formula, symmetry, system, method, result, experiment
Ag3TaF8, C2/c, -, r²SCAN+rVV10, formation enthalpy -2.4 eV per atom, -
Zr4MoGe3, I4/mcm, (110) facet, r²SCAN, surface formation energy 1.9 J/m2, -
FeGe, P63/mmc, -, r²SCAN, maximum magnetic moment on an individual atom 2.33 μB; magnetization 0.00 T; absolute spin polarisation at the Fermi level 0.00 %; magnetic energy difference ΔE = E_other − E_FM (lowest-energy other order) -27.3 meV per magnetic atom, "FeGe (P6/mmm): ordered moment = 1.6 μB (single crystal, for Fe, 4.2 K, single-crystal neutron diffraction); FeGe (cubic B20, P213): saturation moment per atom = 0.5 μB"
SrO, P-3m1, (01-17) facet, r²SCAN, r2SCAN molecular adsorption energy of CH4 -0.26 eV, -
Co15CuB16, Pm, -, r²SCAN, volumetric mass density 7.62 g/cc; E_coh 5.68 eV per atom; density of states at the Fermi energy 0.215 per eV per atom, -
orthorhombic NiGe, Pnma, interstitial C atom (C_i), r²SCAN, binding energy for single-C insertion -3.35 eV; effective volume of one added carbon atom 10.6 Å^3; ΔM_tot of the cell on adding one C atom 0.00 μB, -
Sc2ZrN2, P-3m1, (10-13) facet, r²SCAN+rVV10, surface formation energy 1.8 J/m2, -
YRh5, P6/mmm, (11-21) facet, r²SCAN, surface formation energy 1.9 J/m2, -
Y8ThC2N4F6, Cm, -, r²SCAN, volumetric mass density 6.08 g/cc; energy relative to competing phases 32 meV atom⁻¹; E_coh 6.30 eV per atom; density of states at the Fermi energy 0.15 per eV per atom, -
Ti4N5, P-1, -, r²SCAN, volumetric mass density 4.69 g/cc; E_coh 6.45 eV per atom; density of states at the Fermi energy 0.216 per eV per atom, -
NbCuAg, P-6m2, (11-22) facet, r²SCAN, vacuum work function 4.3 eV, -
Pt5Cd2AlSi7, R3m, interstitial He atom (He_i), r²SCAN, binding energy for single-He insertion -1.11 eV; effective volume of one added helium atom 2.8 Å^3; ΔM_tot of the cell on adding one He atom 0.00 μB, -